Simulation summary

Formula	Symmetry	expt.	Functional	ρ(300 K) [micro-ohm cm]
LaCoNiAs2	P4/nmm, tetragonal	-	DFT (r2SCAN)	37.0
SrAg2InGa	Imm2, orthorhombic	-	DFT (r2SCAN)	19.0
CaYS2	R-3m, rhombohedral	-	DFT (r2SCAN)	22.0
SrLaAg2Ge2	P-3m1, trigonal	-	DFT (r2SCAN)	56.0
YNi4In	F-43m	-	DFT (r2SCAN)	25.0
HfRh3Zn2	P-3m1	-	DFT (r2SCAN)	10.0
TbPtSn	Pnma, orthorhombic	-	DFT (r2SCAN)	39.0
NbTe3	Cmcm, orthorhombic	-	DFT (r2SCAN)	60.0
Ni2Pt	Cmcm	-	DFT (PBEsol)	4.3
Sr4Pd5P5	Cmcm, orthorhombic	-	DFT (PBEsol)	40.0
Ti3GeN2	P6_3/mmc, hexagonal	-	DFT (r2SCAN)	43.0
Zr3Zn3C	Fd-3m, cubic	-	DFT (r2SCAN)	230.0
Ca2ZrIr3	P6_3/mmc, hexagonal	-	PBEsol + SOC	170.0
Y3Pd20P6	Fm-3m, cubic	-	DFT (r2SCAN)	70.0
TiRh4Zn2Al	P4/mmm, tetragonal	-	DFT (r2SCAN)	6.6
Sr2ScPd7P3	I-4m2	-	DFT (r2SCAN)	39.0
TaFeRu2	Fm-3m, cubic	-	DFT (PBEsol)	16.0
Nb2VSe4	C2/m, monoclinic	-	DFT (PBEsol)	260.0
B2 HfRu	Pm-3m	-	DFT (r2SCAN)	5.6
Y4Sb3Te	Pmmm, orthorhombic	-	PBEsol + SOC	20.0
Ni2AuSn4	R-3m, rhombohedral	-	DFT (r2SCAN)	9.9
Cu3AsSe4	P-43m	-	DFT (r2SCAN)	47.0
NiAsSe	P2_13, cubic	-	DFT (r2SCAN)	23.0
Ni4Ge3Si	P2_1/m, monoclinic	-	DFT (PBEsol)	11.0
LaRh3	R-3m, rhombohedral	-	DFT (r2SCAN)	92.0
Hf3AlN	Cmcm, orthorhombic	-	PBEsol + SOC	29.0
HfI3	P6_3/mcm, hexagonal	-	PBEsol + SOC	150.0
SrPd2Si2	I4/mmm, tetragonal	-	DFT (r2SCAN)	23.0
Sn2Se3	P-3m1	-	DFT (r2SCAN)	120.0
C49 HfSi2	Cmcm	resistivity 50 μΩ cm (295 K)	PBEsol + SOC	17.0
D023 MnPd3	I4/mmm	-	DFT (PBEsol)	17.0
D022 NbPd3	-	-	DFT (r2SCAN)	13.0